We ran DFT (PBEsol) on rhombohedral Cd5ZnSSe5 in R3 (biaxially strained by -1% in the (0001) plane) and found that its mean atomic volume is 26.2 A^3/atom.

We ran DFT-LDA on tetragonal HfRhCuZn in I-4m2 and found that its mean atomic volume is 14.2 A^3/atom.

We ran r2SCAN+rVV10 on trigonal LiInTe2 in P-3m1 (uniaxial strain ε = -1.5% along [11-20]) and found that its mean atomic volume is 26.6 A^3/atom.

We ran HSE06 hybrid DFT on triclinic NaSe in P-1 and found that its mean atomic volume is 28.6 A^3/atom.

When monoclinic CdInGaSe2Te2 in C2 is calculated with MACE-MPA-0 (machine-learned potential), the mean atomic volume is 32.5 A^3/atom.

When hexagonal SrAgBi in P63/mmc is calculated with r2SCAN meta-GGA, the mean atomic volume is 30.2 A^3/atom. As measured, it has a volume of 29.10 Å³/atom (diffraction).

We ran MACE-MPA-0 (machine-learned potential) on Sr2GeO4 in P21/m and found that its mean atomic volume is 16.5 A^3/atom.

We ran SCAN+rVV10 on Mg2PtZn in Fm-3m and found that its mean atomic volume is 15.4 A^3/atom.

We ran MEAM (force field) on Mn5Fe3 in R32 and found that its mean atomic volume is 12.3 A^3/atom.

We ran DFT (PBEsol) on hexagonal TiCoGe in P-62m (biaxially strained by +2.4% in the (0001) plane) and found that its mean atomic volume is 13.5 A^3/atom.

When hexagonal AgF in P63/mmc (biaxially strained by -1.2% in the (0001) plane) is calculated with HSE06 hybrid DFT (remark: doubtful: it relaxed to a cell whose proportions differ from the given one's by over 8%), the mean atomic volume is 15.0 A^3/atom. In the lab, unstrained AgF (Fm-3m) shows a volume of 14.89 Å³/atom (diffraction).

We ran HSE06 hybrid DFT on Mg2Bi3As in C2 and found that its mean atomic volume is 30.7 A^3/atom.

We ran HSE06+D3(BJ) on As2OS2 in Cmc21 and found that its mean atomic volume is 19.0 A^3/atom.

We ran DFT (PBEsol) on orthorhombic Ge2SSeTe2 in Imm2 and found that its mean atomic volume is 23.6 A^3/atom.

When tetragonal TiAg2 in P4/nmm is calculated with r2SCAN+rVV10, the mean atomic volume is 17.0 A^3/atom.

When tetragonal Pt5Au in P4/mmm (biaxially strained by -2.4% in the (001) plane) is calculated with optB88-vdW, the mean atomic volume is 15.9 A^3/atom.

When Ti3AlN4 in Pm-3m is calculated with PET-OMAD-S (machine-learned potential), the mean atomic volume is 9.2 A^3/atom.

When tetragonal Zr2PtNiGe2 in P-4m2 is calculated with PET-OMat-S (machine-learned potential), the mean atomic volume is 18.5 A^3/atom.

When orthorhombic Ba2CuAgGe6 in Amm2 is calculated with MACE-MPA-0 (machine-learned potential), the mean atomic volume is 22.9 A^3/atom.

We ran PET-MAD-S 1.6 (machine-learned potential) on trigonal PbWF6 in P312 and found that its mean atomic volume is 17.0 A^3/atom.

We ran DFT (PBEsol) on monoclinic Ag3C3N3TeS2 in Cm (remark: doubtful: it relaxed to a cell whose proportions differ from the given one's by over 8%) and found that its mean atomic volume is 23.6 A^3/atom.

When Cs3ClI2 in P-3m1 is calculated with r2SCAN+D4, the mean atomic volume is 52.2 A^3/atom.

We ran PET-OMat-S (machine-learned potential) on monoclinic Pb6Se3S2 in C2/m and found that its mean atomic volume is 30.0 A^3/atom.

When La4PAsSb2 in P2/m is calculated with DFT-LDA, the mean atomic volume is 29.9 A^3/atom.

We ran HSE06 hybrid DFT on alpha-LaC2 and found that its mean atomic volume is 16.9 A^3/atom. Experimentally, it has a volume of 16.95 Å³/atom (diffraction).

When cubic VRuAuZn in F-43m is calculated with DFT (PBEsol), the mean atomic volume is 14.2 A^3/atom.

We ran r2SCAN meta-GGA on tetragonal YIn4N5 in I-4m2 and found that its mean atomic volume is 16.1 A^3/atom.

When Nb2CoIr in P4/mmm is calculated with r2SCAN meta-GGA, the mean atomic volume is 14.9 A^3/atom.

When wolframite-type NiWO4 (biaxially strained by +1% in the (001) plane) is calculated with r2SCAN+rVV10 (remark: not the ground state), the mean atomic volume is 10.6 A^3/atom. Experiment gives unstrained NiWO4 (P2/c) a volume of 10.65 Å³/atom (diffraction).

We ran DFT-LDA on Sc2ZnSi2 in P4/mbm and found that its mean atomic volume is 16.2 A^3/atom.

When SrNbNO2 in I4cm (+0.5% uniaxial strain along [110]) is calculated with HSE06 hybrid DFT, the mean atomic volume is 13.4 A^3/atom.

When Ba2Bi3 in Immm is calculated with DFT (PBEsol), the mean atomic volume is 37.5 A^3/atom. As measured, it has a volume of 38.43 Å³/atom (293 K, diffraction).